First-principles data

Task: estimate the Boltzmann equation in r2SCAN result for Al3KGeSb2 (space group Pnnm) (temperature: 300).
Answer: κ_l,avg at T = 300 K (r²SCAN) 5.42 W/(m·K), smallest eigenvalue of the κ_L tensor at 300 K (r2SCAN-BTE) 2.61 W/(m·K), r2SCAN Boltzmann-transport lattice thermal conductivity anisotropy (highest/lowest direction) at 300 K 3.27, average frequency-normalised phonon linewidth at 300 K (Boltzmann transport, r2SCAN) 0.77 % and off-diagonal share of the lattice thermal conductivity at 300 K from r2SCAN Boltzmann transport 2.07 %

Task: estimate the Boltzmann equation in r2SCAN result for Hf8AgNdCa2Ba4O24 (space group Pm) (temperature: 300).
Answer: κ_l,avg at T = 300 K (r²SCAN) 1.94 W/(m·K), smallest eigenvalue of the κ_L tensor at 300 K (r2SCAN-BTE) 1.80 W/(m·K), r2SCAN Boltzmann-transport lattice thermal conductivity anisotropy (highest/lowest direction) at 300 K 1.14, mean relative phonon linewidth at 300 K (r2SCAN) 3.8 % and off-diagonal share of the lattice thermal conductivity at 300 K from r2SCAN Boltzmann transport 36.71 %

Task: estimate the Boltzmann equation in r2SCAN result for ordered In0.25Ga0.75N (space group P63mc) (temperature: 300).
Answer: κ_l,avg at T = 300 K (r²SCAN) 79.1 W/(m·K), smallest eigenvalue of the κ_L tensor at 300 K (r2SCAN-BTE) 74.61 W/(m·K), r2SCAN Boltzmann-transport lattice thermal conductivity anisotropy (highest/lowest direction) at 300 K 1.18, average frequency-normalised phonon linewidth at 300 K (Boltzmann transport, r2SCAN) 0.26 % and off-diagonal share of the lattice thermal conductivity at 300 K from r2SCAN Boltzmann transport 0.28 %
As measured, In0.25Ga0.75N (alloy, P63mc) has a thermal conductivity of 2.8 W/(m K) (film, 608 nm, 295 K, time-domain thermoreflectance).

Task: estimate the Boltzmann equation in r2SCAN result for K2SiS4 (space group P-1) (temperature: 300).
Answer: κ_l,avg at T = 300 K (r²SCAN) 0.61 W/(m·K), smallest eigenvalue of the κ_L tensor at 300 K (r2SCAN-BTE) 0.49 W/(m·K), r2SCAN Boltzmann-transport lattice thermal conductivity anisotropy (highest/lowest direction) at 300 K 1.47, average frequency-normalised phonon linewidth at 300 K (Boltzmann transport, r2SCAN) 5.67 % and off-diagonal share of the lattice thermal conductivity at 300 K from r2SCAN Boltzmann transport 26.07 %